Calculated properties

PET-OMat-S (machine-learned potential) gives ordered In0.5Ga0.5B2As3 (No. 8) (-3% strain applied along the [001] axis) a mean atomic volume of 17.1 A^3/atom.
DFT-HSE06 predicts that ordered Al0.8In0.2P0.4Sb0.6 (No. 44) (+0.75% strain applied along the [001] axis) has a mean atomic volume of 26.5 A^3/atom.
DFT-HSE06 predicts that Cu3Pt2Ni (No. 156) has a mean atomic volume of 13.3 A^3/atom.
As measured, unstrained SiO2 (P6222) has a volume of 13.23 Å³/atom (diffraction). DFT-PBEsol gives SiO2 (No. 180) (+0.8% strain applied along the [0001] axis) a mean atomic volume of 13.8 A^3/atom.